Simulation summary

Task: estimate the revPBE result for the (100) facet of tetragonal ordered GaAs0.2Sb0.8 in I-4m2, no. 119 (film thickness 4.3 Å) (remark: doubtful: it includes the strain energy of another functional's geometry).
Answer: surface energy 0.31 J/m2

Task: estimate the GGA-PBE result for the (001) facet of cubic PtSnSe (platinum tin selenide) in P2_13, no. 198 (film thickness 12.7 Å).
Answer: electron affinity 4.64 eV

Task: estimate the rev-vdW-DF2 result for a neutral missing tellurium atom in trigonal TaWS3Te in P3m1, no. 156 (relative to the pure elements, supercell of 24 atoms) (remark: doubtful: the cell isn't fully relaxed).
Answer: formation energy 2.06 eV

Q: What does GGA-PBEsol give for the (001) facet of pyrite-type tin dioxide (film thickness 5.2 Å)?
A: The ionization potential is 7.40 eV.
Experiment gives SnO2 (rutile, P42/mnm) an ionisation energy of 8.5 eV.

Q: What does GGA-PBEsol give for monoclinic cobalt monogermanide in C2/m, no. 12?
A: The density of states within about 0.2 eV of the Fermi level is 0.561 states/eV per atom.

Task: estimate the GGA-PBEsol result for the (100) surface of ZrSiTe in P4/nmm (3.7 Å film).
Answer: mean distance to the nearest neighbour 2.663 Å, distance between the film's outermost nuclei 3.472 Å and shortest distance between two atoms 2.325 Å

Q: What does r²SCAN give for lead substituting for calcium in orthorhombic Ca2BiNbO6 (calcium bismuth niobium oxide) in Amm2, no. 38 (1-in-8 replacement)?
A: The substitution energy is 4.11 eV.

Task: estimate the LDA result for the (001) facet of orthorhombic HfTi2N3 (hafnium titanium nitride) in Immm, no. 71 (film thickness 18.5 Å).
Answer: density of states within about 0.2 eV of the Fermi level 0.430 states/eV per atom

Task: estimate the LDA result for the (10-10) facet of hexagonal Sc-Pb compound Sc2Pb in P6_3/mmc, no. 194 (film thickness 8.9 Å).
Answer: work function 3.84 eV

Q: What does GGA-PBEsol give for tetragonal ordered PbS0.5Se0.5 in P4/mmm, no. 123?
A: The volume is 27.1 Å³/atom.

Task: estimate the PET-OMat-S (machine-learned potential) result for monoclinic SnSi5C6 in Cm, no. 8.
Answer: volume 11.3 Å³/atom

Task: estimate the r²SCAN result for gallium substituting for germanium in cubic germanium nitride in I-43d, no. 220 (1-in-12 replacement).
Answer: net spin moment of the cell 1 μB and largest spin moment on one atom 0.074 μB

Q: What does GGA-PBEsol give for Cd4Se3S in P-43m?
A: The density is 5.455 g/cm³, the mean distance to the nearest neighbour is 2.577 Å, the lattice constant a is 6.025 Å, the mean distance from Se to its 4 nearest neighbours is 2.631 Å and the mean distance from S to its 4 nearest neighbours is 2.545 Å.

Q: What does GGA-PBE give for chalcopyrite silver aluminum telluride?
A: The volume is 31.4 Å³/atom.
As measured, it has a volume of 29.31 Å³/atom (diffraction).

Task: estimate the vdW-DF-cx result for a 2D sheet of trigonal vanadium diselenide in P-3m1, no. 164 (4 ML) (remark: not the ground state).
Answer: work function 5.09 eV
In the lab, VSe2 (P-3m1) shows a work function of 5 eV (film, 1 layer, 300 K, synchrotron photoemission).

Q: What does PBE+D3(BJ) give for lanthanum substituting for calcium in 6R-calcium disilicide in R-3m, no. 166 (1-in-8 replacement) (remark: doubtful: it includes the strain energy of another functional's geometry)?
A: The substitution energy is -0.29 eV.

Q: What does HSE give for sulvanite-type copper tantalum sulfide?
A: The theoretical band gap is 2.98 eV.
Experiment gives it a band gap of 2.75 eV (sulvanite).

Q: What does revTPSS give for a 2D sheet of BiAsSeTe2 (remark: doubtful)?
A: The electron affinity is 4.86 eV.

Q: What does GGA-PBE give for aluminum substituting for silicon (site 4 of 4) in rhombohedral ordered Sn0.2Si0.8C in R3m, no. 160 (1-in-16 replacement) (remark: doubtful)?
A: The substitution energy is 0.81 eV.

Q: What does rigid-ion Morse (force field) give for the (100) surface of MgSiO3 in C2/m (5.2 Å film)?
A: The surface energy is 1.17 J/m2.

Task: estimate the GGA-PBE result for a neutral native silicon interstitial in monoclinic GeSiCSn in Pm, no. 6 (24 atoms per supercell).
Answer: density of states within about 0.4 eV of the Fermi level 0.248 states/eV per atom

Task: estimate the GGA-PBEsol result for the (010) facet of monoclinic ordered Sn0.5Ge0.5Te in Cm, no. 8 (film thickness 6.5 Å).
Answer: electron affinity 4.26 eV

Task: estimate the GGA-PBE result for orthorhombic Ti2CoNiSi8 (titanium cobalt nickel silicide) in Cmmm, no. 65.
Answer: density of states within about 0.4 eV of the Fermi level 0.380 states/eV per atom

Q: What does GGA-PBE give for a sheet of HfTeSe?
A: The work function is 4.88 eV.